Computed values

## RbAu2AsS4 (space group I222), (001) surface, 8.6 Å film
vdW-DF-C09 results
ionization energy: 5.8 eV

## Fe11Si5 (space group Pm-3m), Ge-for-Fe substitution (Ge_Fe) (next to 8 Fe), 1 in 22
r2SCAN results
remark: doubtful: it includes the strain energy of another functional's geometry
energy of substitution: 0.8 eV

## Mg2Ga2S5 (space group P-3m1), sheet, 1 layer
HSE06+D3 results
cleaving energy: 0.2 J/m²

## TaSe4(110) surface (space group P4/mcc), 16.7 Å film
HSE06 results
density of states within about 0.2 eV of the Fermi energy: 0.218 states/eV per atom

## ordered HfIrCoIn0.5Ga0.5 (space group P-4m2), Pb-for-In substitution (Pb_In), 1 in 4
r2SCAN results
energy of substitution: 1.2 eV

## TaTi2C2Si (space group P-3m1), neutral interstitial B (B_i), 48-atom cell
MS0 results
density of states within about 0.4 eV of the Fermi energy: 0.292 states/eV per atom

## AgSbTe2 (space group I41/amd), Pb substituting for Sb, 1 in 8
PBEsol results
remark: doubtful
energy of substitution: -0.4 eV

## Y3Ir2AgIn3 (space group P-62m)
PBEsol results
remark: doubtful
density of states within about 0.2 eV of the Fermi energy: 0.589 states/eV per atom

## Ba3In2WO9 (space group P-3m1), neutral Ba vacancy (V_Ba) (site 2 of 2), 45-atom cell
HSE06 results
calculated largest spacing between adjacent energy levels near the Fermi level: 3.124 eV
calculated highest occupied to lowest unoccupied eigenvalue gap: 0.720 eV
total magnetic moment per cell: 2 μ_B
maximum spin magnetic moment on a single atom: 0.502 μ_B

## Ga3P2As (space group Pmn21)
r2SCAN results
a-axis lattice constant: 3.904 Å
lattice parameter b: 11.73 Å
cell parameter along the c axis: 5.515 Å

## Fe(0001) surface (space group R-3m), 7.7 Å film
PBEsol results
density of states within about 0.2 eV of the Fermi energy: 1.477 states/eV per atom
spin polarization near the Fermi level: 6.89 %
maximum spin magnetic moment on a single atom: 1.286 μ_B

## alpha-BeO, Ge-for-Be substitution (Ge_Be), 1 in 36
LDA results
calculated largest spacing between adjacent energy levels near the Fermi level: 3.743 eV
calculated highest occupied to lowest unoccupied eigenvalue gap: 3.743 eV
measured: undoped BeO (wurtzite, P63mc): band gap = 10.6 eV

## CaMgGe(100) surface (space group Pnma), 18.5 Å film
LDA results
remark: doubtful: it includes the strain energy of another functional's geometry
surface formation energy: 1.1 J/m²

## NiAu(001) surface (space group P4/nmm), 6.9 Å film
PBEsol results
average nearest-neighbor distance: 2.511 Å
film thickness measured between the outermost atomic centers: 4.755 Å
min. internuclear distance: 2.396 Å

## MgGa2Te4 (space group R-3m)
rVV10 results
elastic constant C44: 10.16 GPa
Poisson's ratio (Hill): 0.301

## Y2ScGa2 (space group P4/mbm), In-for-Ga substitution (In_Ga), 1 in 12
r²SCAN+SOC results
density of states within about 0.4 eV of the Fermi energy: 0.878 states/eV per atom

## ordered In0.2Al0.8P0.8As0.2(11-20) surface (space group R3m), 4.0 Å film
PBEsol+D3(BJ) results
remark: doubtful: it includes the strain energy of another functional's geometry
surface formation energy: 1.0 J/m²

## La2Ni2Zn (space group Immm), neutral Zn vacancy, 30-atom cell
r2SCAN results
density of states within about 0.4 eV of the Fermi energy: 0.777 states/eV per atom

## RhPCl2 (space group P3m1), freestanding sheet, 2 layers
vdW-DF2 results
cleaving energy: 0.3 J/m²

## In2Al (space group Fddd)
HISS results
calculated band gap Eg: 0.0 eV

## ZrSi2O6(001) surface (space group C2/c), 5.1 Å film
r2SCAN results
ionization energy: 7.4 eV

## ordered In0.2Ga0.6Al0.2Sb(010) surface (space group Cm), 4.4 Å film
HISS+SOC results
calculated minimum direct energy gap: 1.933 eV

## BaCu2InSe4 (space group I-42m)
MACE-MPA-0 (machine-learned potential) results
volume per atom: 26 Å3/atom

## zircon GdVO4, Si-for-O substitution (Si_O), 4.17% Si
HSE06 results
remark: doubtful
calculated largest spacing between adjacent energy levels near the Fermi level: 1.401 eV

## Pd5Au2Sb (space group I4/mmm), (100) surface, 4.1 Å film
HSE06 results
vacuum work function: 4.9 eV

## ordered Sc0.625Al0.375N (space group P4mm), neutral antisite Al on the Sc sublattice (Al_Sc) (site 1 of 4), 32-atom cell
HSE06 results
calculated largest spacing between adjacent energy levels near the Fermi level: 1.559 eV
calculated highest occupied to lowest unoccupied eigenvalue gap: 1.559 eV

## LaY5Al4(110) surface (space group P4/mmm), 10.0 Å film
HSE12 results
remark: doubtful: it includes the strain energy of another functional's geometry
surface formation energy: 1.1 J/m²

## TiMoC (space group I41md)
PET-OMat-S (machine-learned potential) results
incompressibility: 198 GPa

## MnPdNiAu (space group I-4m2), Cu substituting for Ni, 1 in 8
PBEsol results
a-axis lattice constant: 3.846 Å
cell parameter along the c axis: 7.475 Å
doped-site bond distance d_avg, averaged over the 12 nearest neighbours: 2.708 Å
relative change in mean atomic volume: 0.290 %

## MgPt4PdSb (space group P4/mmm), neutral Pt vacancy (V_Pt), 28-atom cell, from the pure elements
AM05 results
remark: doubtful: it includes the strain energy of another functional's geometry
E_f: 1.6 eV

## β′-TiCu4(100) surface, 11.6 Å film
PET-OMAD-S (machine-learned potential) results
surface formation energy: 2.3 J/m²

## MgWRh2(110) surface (space group P4/mmm), 6.1 Å film
MS-PBEl results
density of states within about 0.2 eV of the Fermi energy: 0.628 states/eV per atom